With PET-OMat-S+D3(BJ) (machine-learned potential), we obtain for HfZrSe4 (space group P-3m1) (remark: without LO-TO splitting) a highest Γ-point phonon frequency of 266 cm⁻¹.
With RPBE, we obtain for ordered Hf$_{0.5}$Zr$_{0.5}$N (space group #123) a formation energy of -1.6 eV atom⁻¹.
Calculations on ordered YIn$_{0.5}$Ga$_{0.5}$S$_3$ (space group #187) (at 4.5 GPa) with HSE06@PBE yield a calculated energy band gap of 1.4 eV.
Calculations on sodium metaniobate (NaNbO$_3$) (space group #6) with DFT-PBE yield a calculated lowest direct band-gap energy E$_{dir}$ of 2.935 eV. Experiment gives NaNbO3 (Pbcm) a smallest direct gap of 4.45 eV (295 K, spectroscopic ellipsometry).
With hybrid DFT (HSE06), we obtain for a two-dimensional (2D) nanosheet of AsSbSeTe$_2$ (remark: doubtful) a CBM depth below vacuum of 4.2 eV.
Calculations on a two-dimensional (2D) nanosheet of elemental antimony (Sb) (-1% biaxial strain in its plane) with DFT-PBEsol yield an E(ε) − E(0) of 2.513 meV per atom and an avg. in-plane σ$_{2D}$ (tension > 0) of -0.833 N/m.
Calculations on GeGaSbS$_4$ (space group #119) with MACE-MPA-0 (machine-learned potential) yield a mean atomic volume of 22 Å^3/atom.
With PET-OMat-S (machine-learned potential), we obtain for RuV$_2$IrO$_6$ (space group #146) a mean atomic volume of 11 Å^3/atom.